With RPBE, we obtain for NbMo2 [Fmmm] a mean density of states in a window of roughly ±0.2 eV centred on E_F of 0.524 states/eV per atom and an average v_F of 8.081 10⁵ m/s. Calculations on a neutral vacant boron site in GaBS2 [P-6m2] (32 atoms/cell) with rev-vdW-DF2 yield a calculated maximum gap around the Fermi energy of 0.472 eV and a calculated HOMO-LUMO gap of 0.000 eV. With SevenNet-0+D3(BJ) (machine-learned potential), we obtain for ordered Ta1.5Nb0.5O5 [Pm] (remark: doubtful: it relaxed to a cell whose proportions differ from the given one's by over 8%) a mixing enthalpy with respect to Pbam Ta2O5 and Pbam Nb2O5 of 0.746 meV atom⁻¹. Calculations on alpha-quartz GeO2 [P3121] with MACE-MPA-0 (machine-learned potential) yield a volume of 14.4 Å^3/atom. In the lab, it shows a volume of 13.53 Å³/atom (diffraction). Calculations on Hg8SeSTe6 [Amm2] with Stillinger-Weber (force field) yield an arithmetic mean of the Voigt and Reuss shear moduli of 15.66 GPa, a Hill Young's modulus E_H of 42.19 GPa, a frequency of the highest optical mode at Γ in the computed cell of 321.6 1/cm, a mixing enthalpy with respect to I-42m Hg4STe3 and I-42m Hg4SeTe3 of 0.587 meV atom⁻¹, a Poisson's ratio (Voigt–Reuss–Hill average) of 0.347 and a longitudinal acoustic velocity (polycrystalline average) of 2.871 km s⁻¹. With PBE, we obtain for the (001) surface of beta-WB [Cmcm] (9.3 Å film) a γ_surf of 3.45 J m-2. Calculations on the (100) surface plane of In3PAs2 [Imm2] (slab thickness = 4.3 Å) with PBEsol yield an electron affinity χ of 3.64 eV. With MACE-MPA-0 (machine-learned potential), we obtain for SiO2 [Fd-3m] a volume of 17.3 Å^3/atom. In the lab, SiO2 (Fd-3m) shows a volume of 15.04 Å³/atom (diffraction). Calculations on a 2D sheet of Janus SnSSe (thickness 1 layer) with r2SCAN+rVV10 (remark: doubtful) yield an ionization potential (IP) of 6.60 eV. With MACE-MPA-0 (machine-learned potential), we obtain for ordered HfGe0.5Si0.5O4 [C2/m] an arithmetic mean of the Voigt and Reuss shear moduli of 115.7 GPa, a Hill Young's modulus E_H of 293.8 GPa, a frequency of the highest optical mode at Γ in the computed cell of 801.8 1/cm, a Poisson's ratio (Voigt–Reuss–Hill average) of 0.270, a longitudinal acoustic velocity (polycrystalline average) of 6.952 km s⁻¹ and a polycrystalline transverse sound velocity of 3.903 km s⁻¹. Calculations on a neutral Ga-on-Sc antisite in ScGa3O6 [R3] (40-atom cell, from the pure elements) with PBEsol (remark: doubtful: it includes the strain energy of another functional's geometry) yield a defect formation enthalpy ΔH_f of 4.45 eV. With PBE, we obtain for the (100) surface of ZrTiGeSi3 [C2] (8.7 Å film) a work function φ of 4.06 eV. With PBE, we obtain for Pb substituting for Al in Al [Fm-3m] (1.85% Pb) a mean density of states in a window of roughly ±0.4 eV centred on E_F of 0.373 states/eV per atom. With r²SCAN, we obtain for a neutral vacant tin site in Ba2TiSnO6 [Amm2] (vs. pure elements, 40 atoms/cell) a defect formation enthalpy ΔH_f of 11.53 eV. Calculations on the (11-20) surface plane of HfTaN2 [P-6m2] (slab thickness = 6.1 Å) with PBE yield an average nearest-neighbor distance of 2.095 Å, a slab thickness between the outermost nuclei of 4.521 Å and a shortest interatomic contact of 2.004 Å. With PBEsol, we obtain for SnPbSi4Ge6 [P1] a volume of 23.9 Å^3/atom.